Computed values

DFT (PBEsol) gives lithium hydride (space group Fm-3m) ((001) biaxial strain, ε = +1%) a lowest q = 0 optical phonon frequency ν_opt (minus sign if imaginary) of 581.4 cm^-1, a mean high-frequency relative permittivity of 4.660, a n_avg (long-wavelength limit, mean over directions) of 2.159 and an optical birefringence (extraordinary minus ordinary) of -0.025. In experiments on unstrained LiH (Fm-3m), the electronic permittivity is 3.6 (low temperature) and the refractive index is 1.9847 (at 589.2 nm, 298 K, prism refraction).
PET-OMat-S (machine-learned potential) predicts that AuFeP (space group P-62m) has a lowest q = 0 optical phonon frequency ν_opt (minus sign if imaginary) of -129.2 cm^-1.
DFT-LDA gives wurtzite AlSb (space group P63mc) a lowest q = 0 optical phonon frequency ν_opt (minus sign if imaginary) of 44.60 cm^-1.
PET-OMat-S (machine-learned potential) predicts that Cd3SSeTe (space group P3m1) has a lowest q = 0 optical phonon frequency ν_opt (minus sign if imaginary) of 21.21 cm^-1.
PET-OMat-S (machine-learned potential) gives Au2 Cu1 Sn1 (space group P-6m2) (remark: doubtful: it relaxed to a cell whose proportions differ from the given one's by over 8%) a lowest q = 0 optical phonon frequency ν_opt (minus sign if imaginary) of 63.95 cm^-1.
r²SCAN+D3(BJ)-ATM gives wurtzite magnesium monosulfide (space group P6_3mc) a lowest q = 0 optical phonon frequency ν_opt (minus sign if imaginary) of 91.54 cm^-1, a mean high-frequency relative permittivity of 3.762, a n_avg (long-wavelength limit, mean over directions) of 1.940 and an optical birefringence (extraordinary minus ordinary) of 0.023. As measured, MgS (B1, Fm-3m) has a refractive index of 2.271 (at 589 nm). As measured, MgS (rock salt, Fm-3m) has an electronic permittivity of 5.1.
DFT-LDA predicts that Pb3 S4 Sn1 (space group Cmmm) (P = 2 GPa) has a lowest q = 0 optical phonon frequency ν_opt (minus sign if imaginary) of 42.38 cm^-1.
SevenNet-l3i5 (machine-learned potential) predicts that tetragonal La2CoO4 (space group I4/mmm) has a lowest q = 0 optical phonon frequency ν_opt (minus sign if imaginary) of 39.50 cm^-1.
EAM (force field) predicts that Co7 Cu1 Ta4 (space group C2/m) has a lowest q = 0 optical phonon frequency ν_opt (minus sign if imaginary) of 60.68 cm^-1.
SevenNet-0+D3(BJ) (machine-learned potential) predicts that Hf1 O6 Pb2 Ti1 (space group P4/mmm) has a lowest q = 0 optical phonon frequency ν_opt (minus sign if imaginary) of -196.6 cm^-1.
PET-MAD-S 1.6 (machine-learned potential) predicts that SrNi2As2 (space group I4/mmm) has a lowest q = 0 optical phonon frequency ν_opt (minus sign if imaginary) of 10.62 cm^-1.
PBE+D3(BJ) gives tetradymite-type Sb2SeTe2 (space group R-3m) ((0001) biaxial strain, ε = +0.75%) a lowest q = 0 optical phonon frequency ν_opt (minus sign if imaginary) of 49.33 cm^-1.
PET-OMat-S (machine-learned potential) gives Cl6 Cu1 K3 Na1 (space group R-3m) a lowest q = 0 optical phonon frequency ν_opt (minus sign if imaginary) of 54.62 cm^-1.
MACE-MPA-0 (machine-learned potential) predicts that Ba2 Hg1 O4 Zn1 (space group P4/mmm) (ε_biax = +2% in the (001) plane, all other strains zero) has a lowest q = 0 optical phonon frequency ν_opt (minus sign if imaginary) of 34.90 cm^-1.
DFT (PBEsol) gives Ba2 I1 N1 (space group R-3m) a lowest q = 0 optical phonon frequency ν_opt (minus sign if imaginary) of 51.07 cm^-1.
r2SCAN meta-GGA predicts that C15 ThRu2 ((001) biaxial strain, ε = -1%) has a lowest q = 0 optical phonon frequency ν_opt (minus sign if imaginary) of 19.94 cm^-1.
PET-OMat-S (machine-learned potential) gives Y3C2Br (space group P-3m1) (+1.5% biaxial strain in the (0001) plane) a lowest q = 0 optical phonon frequency ν_opt (minus sign if imaginary) of 55.76 cm^-1.
PET-OMat-S (machine-learned potential) gives a sheet of CuTe (+4.5% biaxial strain in its plane) a lowest q = 0 optical phonon frequency ν_opt (minus sign if imaginary) of 59.66 cm^-1.
r2SCAN meta-GGA gives Li4 O1 S1 (space group P-43m) (remark: doubtful) a lowest q = 0 optical phonon frequency ν_opt (minus sign if imaginary) of -210.7 cm^-1.
MACE-MPA-0 (machine-learned potential) predicts that Ge3SnTi2O9 (space group P4/mmm) has a lowest q = 0 optical phonon frequency ν_opt (minus sign if imaginary) of -258.4 cm^-1.
PET-OMat-S (machine-learned potential) predicts that Al1 N8 Sc7 (space group P2/m) has a lowest q = 0 optical phonon frequency ν_opt (minus sign if imaginary) of 142.5 cm^-1.
DFT-LDA gives thallium monoselenide (space group I4/mcm) a lowest q = 0 optical phonon frequency ν_opt (minus sign if imaginary) of 19.92 cm^-1.
DFT-LDA predicts that WC-type tungsten mononitride (ε_[1-100] = -0.8%, uniaxial) has a lowest q = 0 optical phonon frequency ν_opt (minus sign if imaginary) of 500.1 cm^-1.
DFT-LDA predicts that Al3 C3 Sc1 (space group P6_3/mmc) has a lowest q = 0 optical phonon frequency ν_opt (minus sign if imaginary) of 40.04 cm^-1.
DFT-LDA gives HgZnO2 (space group R3m) a lowest q = 0 optical phonon frequency ν_opt (minus sign if imaginary) of 23.71 cm^-1.
GFN1-xTB (tight binding) predicts that hcp titanium (ε_[1-100] = +1%, uniaxial) has a lowest q = 0 optical phonon frequency ν_opt (minus sign if imaginary) of 152.0 cm^-1.
SevenNet-0 (machine-learned potential) gives Cr4 Lu1 Tb1 (space group F-43m) a lowest q = 0 optical phonon frequency ν_opt (minus sign if imaginary) of 106.2 cm^-1.
MACE-MPA-0+D3(BJ) (machine-learned potential) predicts that Al1 In1 O3 (space group R3c) (cell parameters taken from InGaO3) has a lowest q = 0 optical phonon frequency ν_opt (minus sign if imaginary) of 133.0 cm^-1.
PET-OMAD-S (machine-learned potential) gives Cd4 S2 Se1 Te1 (space group Pm) a lowest q = 0 optical phonon frequency ν_opt (minus sign if imaginary) of 25.90 cm^-1.
AM05 gives Ba1 Br1 I2 K1 (space group P4/mmm) a lowest q = 0 optical phonon frequency ν_opt (minus sign if imaginary) of -52.24 cm^-1.
Tersoff (force field) gives wurtzite SiGe (space group P63mc) (-1.6% biaxial strain in the (0001) plane) a lowest q = 0 optical phonon frequency ν_opt (minus sign if imaginary) of 130.0 cm^-1.
MACE-MPA-0 (machine-learned potential) predicts that Cd1 Mg2 Te5 Zn2 (space group Imm2) has a lowest q = 0 optical phonon frequency ν_opt (minus sign if imaginary) of 31.11 cm^-1.